First-principles data

HfTiO4 [Pc], -0.5% biaxial strain in the (001) plane | DFT (PBE) | electron effective mass 1.94 m_0
monoclinic WSi₃O₈ [C2] | HSEsol | calculated lowest direct bandgap 2.879 eV
rhombohedral Zr₃NbO₈ [R3̄m] | SevenNet-0 (machine-learned potential) (remark: without LO-TO splitting) | highest Γ-point phonon frequency 497 cm⁻¹
tetragonal Zr₂Fe [I4/mcm] | DFT (PBEsol) | atomic volume 18 Å^3/atom; vs expt.: volume 19.01 Å³/atom (diffraction)
trigonal PdZr₃Ni₂Si₃ [P3m1] | DFT (PBE) | formation enthalpy -0.5 eV/atom
tetragonal In₂Al [I4/mmm] | DFT (PBE) | lattice parameter a 3.256 angstrom | lattice constant c 13.60 angstrom | density 5.911 g/cm³ | average distance from each atom to its closest neighbor 3.117 angstrom
CdMnCl₄, atomically thin sheet | hybrid DFT (HSE06) | ionization potential 7.8 eV
monoclinic FeNbSe₄ [P2/m], at p = 3 GPa | DFT (PBEsol) | DOS within ~0.2 eV of EF 0.636 states/eV per atom | largest atomic spin magnetic moment 0.000 μB